Calculated properties

formula	symmetry	system	functional	remark	result	lab value
CsFeF6	#148	-	r2SCAN+U	-	formation energy -2.3 eV per atom	-
InGa3N4	#8	-	r²SCAN	-	calculated density 6.37 g/cm³; E_compound − E_competing phases 55 meV per atom; cohesion energy 4.22 eV per atom	-
CaGeSeO6	#188	(11-24) face	r²SCAN	-	IP 7.1 eV	-
CaLaAlSiO6	#216	-	r²SCAN	-	shear modulus of elasticity 148 GPa; E 363 GPa	-
LiSi3As3	#12	element: Li	r2SCAN+rVV10, harmonic	-	lowest zone-center optical phonon frequency from r2SCAN (imaginary modes shown as negative) 49 1/cm; ω_max(Γ) (r2SCAN, no LO-TO splitting) 539 1/cm; lowest cell-doubling phonon frequency (r2SCAN, negative if imaginary) 17 1/cm; largest imaginary phonon frequency (r2SCAN, given as negative, 0 if none) 0 1/cm; maximum phonon wavenumber at the r2SCAN level 539 1/cm; mean phonon wavenumber at the r²SCAN level 254 1/cm	-
Lu4Ti3O12	#1	temperature: 300	HSE06	-	lattice part of the thermal conductivity parallel to c at 300 K (Boltzmann transport theory, HSE06 hybrid DFT) 3.92 W/m-K	-
TlSn2Br5	#140	-	HSE06	-	calculated band gap 3.0 eV	-
Sc2GeS5	#44	-	r²SCAN	-	formation energy -1.5 eV per atom	-
Li2TiWO6	#146	-	r2SCANh	-	calculated smallest valence-to-conduction band separation at the same k-point 5.01 eV; calculated density 5.44 g/cm³	-
ScHfB4	#51	-	r²SCAN	-	total magnetic moment per atom 0.0 μB/atom	-
Al2O3	#12	-	r²SCAN	without LO-TO splitting	ω_max(Γ) 929 1/cm	Al2O3 (corundum, R-3c): highest zone-centre phonon 751 cm⁻¹ (ceramic, Raman backscattering)
Cu2Ge3O8	C2/m	-	r2SCAN+U	-	calculated density 5.87 g/cm³; E_compound − E_competing phases 61 meV per atom	-
Rh2Sb	#225	spin-orbit: if heavy	the Boltzmann equation for a metal (r2SCAN, scaled by Ziman's formula, with PBEsol's spin-orbit correction)	-	ρph(77 K) from Ziman's formula (r2SCAN, with any SOC correction) 0.97 micro-ohm cm	-
ZrNbN2	R-3m	-	r²SCAN	-	shear modulus of elasticity 161 GPa; E 408 GPa	-
HgCd2BeTe4	#115	-	r2SCAN+rVV10	-	shear modulus of elasticity 17 GPa; E 45 GPa	-
Mo2Si2O7	#14	-	r2SCAN+U	-	volume 12 Å^3/atom	-
Al2Ti2GeO9	#15	-	Slack's formula on r2SCAN's elastic constants	-	Slack-model lattice thermal conductivity κL at 300 K 11.2 W/m-K	-
ThCoBi	#216	(310) face, no spin	r²SCAN	-	surface energy σ 1.1 J m-2	-
BiSbSe3	#62	-	HSE06, with r2SCAN's spin-orbit correction	-	calculated bandgap of the photodiode absorber 0.90 eV	-
Th6Ni5Bi8	#82	-	r²SCAN	-	volume 25 Å^3/atom	-
SrCu9Au4	#140	-	r²SCAN	-	room-temperature resistivity 10 micro-ohm cm	-
Cr2RuO6	#136	-	r2SCAN+U	-	formation energy -1.8 eV per atom	-
GdFeNiCu	#160	-	r²SCAN	-	calculated density 9.00 g/cm³; E_compound − E_competing phases 82 meV per atom; cohesion energy 4.43 eV per atom; electronic DOS g(EF) 0.79 per eV per atom	-
AlGeO3	#12	-	HSE06, of the electrons alone, at long wavelengths	-	birefringence 0.068; optical index n 1.855	-
Cs2CuTaSe4	#70	-	r²SCAN	-	volume 34 Å^3/atom	-
Cs3RbPb2Si2	P-42c	temperature: 300	r²SCAN	-	c-axis lattice thermal conductivity at 300 K from the Boltzmann transport equation with r2SCAN 0.13 W/m-K	-
SiO2	#81	(100) face	PBEsol	-	surface energy σ 1.1 J m-2	SiO2 (amorphous): mean surface energy 0.26 J/m² (siloxane (Si-O-Si) surface)
KSbSe2	#9	(010) face	r2SCAN+rVV10	-	surface energy σ 0.2 J m-2	-
NaLaIn4I8	#82	-	r²SCAN	-	formation energy -1.0 eV per atom	-
ZrSn2O6	#60	-	r²SCAN	-	total magnetic moment per atom 0.0 μB/atom	-
Sc2Zr5B12N	#166	-	r²SCAN	-	calculated band gap 0.0 eV	-
NaAgIn2Se4	#166	(01-18) face	r²SCAN	-	surface energy σ 0.3 J m-2	-